Simulation summary

## NiTe (R-3m)
r2SCAN+rVV10 results
volume: 21 Å3/atom
experimental value: NiTe (P63/mmc): volume 18.15 Å³/atom (diffraction)